## NbAs in I41md, -2.25% uniaxial strain along [110], other dimensions held
HSE06 results
theoretical band gap: 0.00 eV
expt.: unstrained NbAs (I41md): band gap 0 eV (a metal, no gap)

## Rh7Ag in Fm-3m
LDA (VWN) results
theoretical band gap: 0.00 eV

## tetragonal HfZr₄Zn₅ in P4/mmm, no. 123, ε_[100] = -0.8%, uniaxial
HSE06 results
theoretical band gap: 0.00 eV

## indium vanadate-V, (100) biaxial strain, ε = +2%
HSE06 results
theoretical band gap: 2.89 eV